Simulation summary

Compound, Symmetry, Case, lab value, Method, Remark, Magnetic moment per atom [Bohr magnetons per atom]
ilmenite NiTiO₃, -, "ε_[0001] = -1.5%, uniaxial", "unstrained NiTiO3 (R-3): saturation moment per atom 0.446 μB (in a saturating field, 1.5 K, pulsed-field magnetisation)", PBEsol, not the ground state, 0.40
Li3CeBi2, P-3m1, -1.5% biaxial strain in the (10-10) plane, -, r2SCAN, -, 0.17
tetragonal Co₄Al₃Si, #123, -, -, PBEsol+SOC, -, 0.14
monoclinic Gd₂Si₂O₇, #12, -, -, DD-RSH-CAM, -, 1.27
monoclinic Mn₃ZnS₂Te₂, #6, sheared by +1.2% between the [001] and [010] axes, -, HLE16, -, 0.00
orthorhombic MnGa₄, #58, -, -, PBEsol, not the ground state, 0.62
cubic VFeCoSn, #216, -, -, PBEsol+SOC, -, 0.50
hexagonal MnNi₅, #187, -, -, HSE06, -, 1.43
Cs2CrF5, P4/mmm, -, -, PBEsol, -, 0.00
VRu2Si, Fm-3m, at 10 GPa, -, HSE06, not the ground state, 0.25
monoclinic Ag₂MnSiS₃Se, #8, -, -, LAK, -, 0.62
rhombohedral CrSbF₆, #148, sheared by +4.5% between the [1-100] and [0001] axes, -, AM05+U, -, 0.38
ZrTaFe2, P4/mmm, on the lattice of ZrTaRu2, -, LDA (VWN), -, 0.27
hexagonal Mo₂Co₃Ag, #187, at the lattice parameters of Mo₂Co₃Ni, -, AM05, "doubtful: the cells may be in different spin or electronic states, so their differences needn't come from the stated change", 0.10
orthorhombic Mn₂SiSe₄, #65, -, -, HSE06, -, 0.00
cubic Cs₂KRuH₆, #225, -, -, PBEsol, -, 0.10
tetragonal LaCo₂Ag, #123, -, -, SCAN+rVV10, doubtful: it relaxed to a cell whose proportions differ from the given one's by over 8%, 0.70
tetragonal BaCoNiSb₂, #119, -, -, r2SCAN, -, 0.37
cubic Co₃Ge, #221, -, -, TPSS, -, 0.78
rhombohedral NiPbF₆, #148, -, -, AK13, -, 0.25
cubic Zr₂VMo, #225, -, -, AM05, not the ground state, 0.69
cubic Na₂Rh, #225, at a pressure of 4 GPa, -, r²SCAN+SOC, -, 0.03
rhombohedral VS₂, #160, -, -, r²SCAN+D3(BJ), -, 0.32
rhombohedral RuCo₂Ni₂, #166, -, -, SCAN+rVV10, -, 1.00
B2 CoSi, -, -, -, LDA, -, 0.08
tetragonal Ti₃Ni₂Ga, #123, at the lattice parameters of Sc₃Ni₂Ga, -, HSE06, -, 0.64
rhombohedral Ca₂FeAgO₆, #148, -, -, HSE06, -, 0.42
Cu2MnTiS2Se2, Fmm2, -, -, LDA+U, not the ground state, 0.62
tetragonal La₆MnZnN₂, #139, -, -, PBEsol, -, 0.34
orthorhombic CrIr₅, #65, -, -, r²SCAN+SOC, -, 0.19
cubic MnCo₂Sn, #225, sheared by +1.12% between the [110] and [001] axes, "unstrained MnCo2Sn (Fm-3m): saturation moment per atom 1.235 μB (powder, 5 K, SQUID)", mBEEF, -, 1.32
cubic MnSn₄, #229, -, -, HSE06, -, 0.80